* tetraiodosilane (SiI4) [Pa-3]: PET-OMat (a learned potential that was trained on PBE), at its own relaxed structure and not DFT's mean atomic volume 56.9 Å3/atom; vs lab value: volume = 42.98 Å³/atom (diffraction)
* Fe2P-type GePt2: BEEF-vdW mean atomic volume 16.1 Å3/atom
* S3SnZr [Pnma]: r2SCANh mean atomic volume 25.0 Å3/atom; vs lab value: volume = 23.63 Å³/atom (295 K, diffraction)
* S4TaTl3 [I-43m]: OFR2 mean atomic volume 27.9 Å3/atom; vs lab value: volume = 28.20 Å³/atom (diffraction)
* CsCl-type AuY: PET-OMATPES (a learned potential that was trained on r2SCAN), at its own relaxed structure and not DFT's mean atomic volume 23.0 Å3/atom; vs lab value: volume = 22.54 Å³/atom (diffraction)
* braunite Mn7O12Si: r2SCAN+rVV10 mean atomic volume 10.3 Å3/atom; vs lab value: volume = 10.19 Å³/atom (diffraction)
* cubic Laves phase Rh2Sm: PBEsol mean atomic volume 17.6 Å3/atom; vs lab value: volume = 17.61 Å³/atom (diffraction)
* zero-dimensional perovskite Cs4PbBr6 [R-3c]: LAK mean atomic volume 43.5 Å3/atom; vs lab value: volume = 42.74 Å³/atom (293 K, diffraction)
* wolframite-type manganese(II) molybdate: LDA mean atomic volume 9.5 Å3/atom; vs lab value: MnMoO4 (C2/m): volume = 14.23 Å³/atom (diffraction)
* zinc-blende InSb [F-43m]: AM05 mean atomic volume 34.9 Å3/atom; vs lab value: volume = 33.98 Å³/atom (diffraction)
* MoSi2-type CuHf2: OFR2 mean atomic volume 18.2 Å3/atom; vs lab value: volume = 18.64 Å³/atom (diffraction)
* molybdenum(II) iodide (MoI2) [Cmce]: HSE06+D3 mean atomic volume 32.3 Å3/atom; vs lab value: volume = 34.64 Å³/atom (diffraction)